Calculated properties

* triclinic C14H4Cl6N4 (P-1, triclinic): rVV10 bulk modulus B0 17 GPa
* monoclinic CsHSb2MoO9 (P2_1/c, monoclinic): HSE06 (remark: doubtful: the cell isn't fully relaxed) bulk modulus B0 32 GPa
* tetragonal Ti2FeIr2PdAl2 (P-4m2, tetragonal): PET-OMat-S (machine-learned potential) bulk modulus B0 198 GPa
* orthorhombic FeCoNi3 (Imm2, orthorhombic): EAM (force field) bulk modulus B0 165 GPa
* cubic VAl4 (Im-3m, cubic): r2SCAN bulk modulus B0 79 GPa
* InGeS3 (P-31m): PET-OMAD-S+D3(BJ) (machine-learned potential) bulk modulus B0 44 GPa
* orthorhombic ordered Ti2IrSi1.5Ge0.5 (Immm, orthorhombic): PET-OMat-S (machine-learned potential) bulk modulus B0 170 GPa
* tetragonal Nb2In (I4/mmm, tetragonal): PBEsol bulk modulus B0 144 GPa
* monoclinic CoPdTi2 (Pm, monoclinic): EAM (force field) (remark: doubtful: it relaxed to a cell whose proportions differ from the given one's by over 8%) bulk modulus B0 141 GPa
* rhombohedral ZnAl4As4Se (R3m, rhombohedral): HSE06 bulk modulus B0 72 GPa
* 1T-ZrSe2 (P-3m1, trigonal): rev-vdW-DF2 bulk modulus B0 33 GPa
* rhombohedral ZnIrF6 (R-3, rhombohedral): SevenNet-0 (machine-learned potential) bulk modulus B0 19 GPa
* tetragonal UCuC2 (P4/nmm, tetragonal): MACE-MPA-0 (machine-learned potential) bulk modulus B0 202 GPa
* MgPtAu6 (I4/mmm): EAM (force field) bulk modulus B0 149 GPa
* triclinic ordered In0.5Al0.25Ga0.25S (P1, triclinic): PET-OMAD-S (machine-learned potential) bulk modulus B0 23 GPa
* cubic Ca3MgO (Pm-3m, cubic): HSE06 bulk modulus B0 43 GPa
* monoclinic ordered RuAl1.5Ga0.5 (C2, monoclinic): PET-OMat-S (machine-learned potential) bulk modulus B0 161 GPa
* tetragonal TiGeO4 (I-4, tetragonal): r2SCAN bulk modulus B0 10 GPa
* tetragonal Cs2SCl4Br2 (I4/mmm, tetragonal): r2SCAN bulk modulus B0 13 GPa
* trigonal B6PBi3Sb2 (P3m1, trigonal): r2SCAN bulk modulus B0 96 GPa
* cubic GeP2 (Pa-3, cubic): SevenNet-0 (machine-learned potential) bulk modulus B0 75 GPa
* monoclinic Y2PdGe (P2_1/m, monoclinic): MACE-MPA-0 (machine-learned potential) bulk modulus B0 75 GPa
* hexagonal Ba2PtIrSb2 (P-6m2, hexagonal): r2SCAN bulk modulus B0 68 GPa
* tetragonal Mg6RuS6O2 (I4/mmm, tetragonal): PET-OMat-S (machine-learned potential) bulk modulus B0 69 GPa
* Al5As4P (I-4): r2SCAN bulk modulus B0 79 GPa
* cubic Cd3SbCl3 (Pm-3m, cubic): r2SCAN bulk modulus B0 51 GPa
* AuPd2NiSn2 (P3m1): PBEsol bulk modulus B0 151 GPa
* SrPb2Te3 (P-3m1): PET-OMAD-S (machine-learned potential) bulk modulus B0 38 GPa
* cubic Pt7In (Fm-3m, cubic): MACE-MPA-0 (machine-learned potential) bulk modulus B0 223 GPa
* tetragonal LaCoPtSi2 (P4/nmm, tetragonal), fixed LaIrPtSi2 cell: r2SCAN bulk modulus B0 111 GPa
* tetragonal Pt8Zr (I4/mmm, tetragonal): EAM (force field) bulk modulus B0 205 GPa
* A-type Y2O3 (P-3m1): PET-OMat-S (machine-learned potential) bulk modulus B0 141 GPa [observed: Y2O3 (Ia-3): bulk modulus = 148.9 GPa (polycrystal, 99.7% dense, ultrasonic)]